| Compound | Space group | Case | Functional | Remark | Result | lab value |
|---|---|---|---|---|---|---|
| Sn4C3Ge | Amm2 | - | rev-vdW-DF2 | - | DOS within ~0.2 eV of EF 0.071 states/eV per atom | - |
| Ge2SiN4 | Imma | -2% biaxial strain parallel to (001) | SevenNet-0+D3(BJ) (machine-learned potential) | - | cell volume per atom 9 Å³ per atom | - |
| BaSr2Ti3O9 | P4/mmm | -1.6% biaxial strain in the (001) plane | DFT (PBEsol) | - | energy difference ΔE with respect to the unstrained lattice 7.981 meV per atom; direction-averaged in-plane stress σip (positive for tension) -6.672 GPa | - |
| TiFeO3 | R3c | +0.5% biaxial strain in the (0001) plane | MACE-MPA-0 (machine-learned potential) | - | cell volume per atom 11 Å³ per atom | unstrained TiFeO3 (R-3): volume = 10.53 Å³/atom (diffraction) |
| ZrTiH4 | C2/m | -1% biaxial strain in the (001) plane | DFT (PBE) | - | first-shell Zr bond distance (max.) 2.096 Å; perpendicular strain ε⊥ along the (001) normal 1.484 % | - |
| Ga3AgSn | R3m | - | PET-OMat-S (machine-learned potential) | doubtful: it relaxed to a cell whose proportions differ from the given one's by over 8% | formation energy per atom 0.0 eV/atom | - |
| ZrTi3Si4 | Cc | +1.5% biaxial strain parallel to (001) | DFT (PBE) | - | DOS within ~0.4 eV of EF 0.428 states/eV per atom; energy difference ΔE with respect to the unstrained lattice 6.482 meV per atom; direction-averaged in-plane stress σip (positive for tension) 4.278 GPa | - |
| RbOs2O6 β-pyrochlore | - | - | DFT (PBEsol) | - | theoretical density 7.278 g/cm^3; ⟨dNN⟩ 2.035 Å; cell length a 10.09 Å; ⟨dNN⟩ (Rb site, 6-fold coordination) 3.130 Å | a = 10.114 Å (beta-pyrochlore, 300 K, structural refinement) |
| RuNiSi | F-43m | - | DFT (LDA) | without LO-TO splitting | highest Γ-point phonon frequency 296 cm^-1 | - |
| Ag3Li3Ga2 | P-6m2 | - | MACE-MPA-0 (machine-learned potential) | - | elastic constant C44 22.63 GPa | - |
| Ti5SnN6 | C2/m | - | DFT (LDA) | doubtful: it includes the strain energy of another functional's geometry | formation energy per atom -1.8 eV/atom | - |
| TaWS2Te2 | P-6m2 | - | rev-vdW-DF2 | - | calculated band-gap energy 0.0 eV | - |
| Ta2NbN3 | P-6 | -1% biaxial strain parallel to (0001) | DFT (PBEsol) | - | calculated band-gap energy 0.0 eV | - |
| LaAgO2 | P-6m2 | -3% biaxial strain parallel to (0001) | DFT (PBE) | - | calculated band-gap energy 0.0 eV | - |
| AgLaNCl | R3m | +2% biaxial strain parallel to (0001) | DFT (PBEsol) | - | calculated band-gap energy 1.6 eV | - |
| BaFe2TiO6 | R3 | at the lattice parameters of BaFe2HfO6 | DFT (PBE) | - | maximum spin magnetic moment on a single atom 3.723 μ_B | - |
| zinc oxide | P6_3/mmc | - | SevenNet-l3i5+D3(BJ) (machine-learned potential) | - | cell volume per atom 15 Å³ per atom | ZnO (P63mc): volume = 11.90 Å³/atom (293 K, diffraction) |
| Pd2Ni2GeSi3 | Pm | - | DFT (r2SCAN) | doubtful: it includes the strain energy of another functional's geometry | formation energy per atom -0.4 eV/atom | - |
| SnNbMoSe6 | P3m1 | - | rev-vdW-DF2 | - | cell volume per atom 23 Å³ per atom | - |
| IrRh | Pmmm | - | TPSS | - | DOS within ~0.4 eV of EF 1.152 states/eV per atom | - |
| CsSnI2Br perovskite | P4/mmm | -1.5% [100] uniaxial strain | DFT (PBEsol) | - | energy difference ΔE with respect to the unstrained lattice 1.491 meV per atom; axial stress under uniaxial loading (tensile positive) -0.624 GPa | - |
| BaLaBiH8 | C2 | - | DFT (PBEsol) | - | reciprocal of the direction-averaged inverse hole effective mass 0.379 m_e | - |
| HfTi3Si2Ge2 | Pm | - | DFT (r2SCAN) | - | cell volume per atom 16 Å³ per atom | - |
| Mo4S3Se2Te3 | Pm | +3% biaxial strain in the (001) plane | PBE+D3(BJ) | - | reciprocal of the direction-averaged inverse hole effective mass 0.911 m_e; energy difference ΔE with respect to the unstrained lattice 21.04 meV per atom; direction-averaged in-plane stress σip (positive for tension) 5.431 GPa | - |
| MgZn3O4 | P3m1 | at 3 GPa | DFT (PBEsol) | - | electron effective mass m* 0.21 m_e | - |
| Na2ScBiSb | P4/nmm | pressure: 1 GPa | DFT (PBEsol) | - | cell volume per atom 29 Å³ per atom | - |
| HfGe3O8 | Amm2 | - | hybrid DFT (HSE06) | - | calculated lowest direct bandgap 3.635 eV | - |
| Si5GeN8 | Cc | +2% (001) biaxial strain, out-of-plane dimension fixed | HSE06@PBE | - | calculated band-gap energy 5.3 eV | - |
| NaLaRu2O6 | P4/mmm | - | DFT (PBEsol) | - | cell volume per atom 12 Å³ per atom | - |
| Ba4Sb3 | I-43d | - | DFT (PBEsol) | - | cell volume per atom 39 Å³ per atom | - |
| ZnSiBi2 | P4/mmm | - | PBE+SOC | doubtful | ⟨vF⟩ 8.118 10⁵ m/s | - |
| TaHfS2Se2 | P3m1 | - | WC | - | DOS within ~0.2 eV of EF 0.451 states/eV per atom | - |